Computed values

Compound	Space group	Theory	K0 [GPa]	experiment
HfSbAs	P4/nmm	r2SCAN	106	-
monoclinic Pd2OF3	Pm, no. 6	r2SCAN	92	-
tetragonal BeAg2GeS4	I-4, no. 82	r2SCAN	71	-
monoclinic Zn3Au2Ag2	C2/m, no. 12	r2SCAN	112	-
hexagonal Hg2Ba	P6/mmm, no. 191	r2SCAN	27	-
hexagonal AlCuDy	P-62m, no. 189	r2SCAN	90	-
tetragonal Zn2BaGeSi	I4mm, no. 107	r2SCAN	64	-
phenakite-type lithium zinc orthophosphate	-	r2SCAN	87	-
cubic AlWTi2	Fm-3m, no. 225	r2SCAN	166	-
Y3SnB	Pm-3m	r2SCAN	69	-
CrBe2	P63/mmc	r2SCAN	123	-
trigonal Ca9O2F14	P-3, no. 147	r2SCAN	81	-
tetragonal Pt6MnSb	P4/mmm, no. 123	r2SCAN	218	-
hexagonal BaGeSi3O9	P-6c2, no. 188	r2SCAN	136	-
orthorhombic ferrous selenate	Pmn21, no. 31	r2SCAN+U	77	-
orthorhombic CuRuNiTa	Pmmm, no. 47	r2SCAN	241	-
C12H12CdI2N2	C2/c	r2SCAN+rVV10	12	-
trigonal ordered Mg0.2Zn0.8O	P3m1, no. 156	r2SCAN	145	-
orthorhombic ordered V7W0.5Mo0.5	Cmmm, no. 65	r2SCAN	165	-
tetragonal Zn4Ni5Co	P4/mmm, no. 123	r2SCAN	178	-
tetragonal ordered Zr0.5Ti0.5N	I41/amd, no. 141	r2SCAN	272	-
orthorhombic zirconium cobalt	Pnma, no. 62	r2SCAN	122	ZrCo (Pm-3m): bulk modulus 140 GPa (polycrystal, 296 K, ultrasonic)
monoclinic SbTe2Se6	C2/m, no. 12	r2SCAN+rVV10	32	-
lacunar spinel GeV4S8	-	r2SCAN	64	bulk modulus 105 GPa (give or take 4, at room temperature, by x-ray diffraction under pressure, on a powder)
monoclinic OsRuP4	P2/m, no. 10	r2SCAN	211	-
orthorhombic PrPS	Pnma, no. 62	r2SCAN	78	-
rhombohedral barium zirconium oxide	R-3c, no. 167	r2SCAN	155	-
MgHg2S3	Imm2	r2SCAN+rVV10	61	-
trigonal GaNiAgF6	P-31c, no. 163	r2SCAN+U	59	-
cubic Sn2Pd6Ca3	Im-3m, no. 229	r2SCAN	66	-
monoclinic C7H4CdN4O3	P21/c, no. 14	r2SCAN+rVV10	28	-
monoclinic strontium hafnium sulfide	C2/m, no. 12	r2SCAN	47	-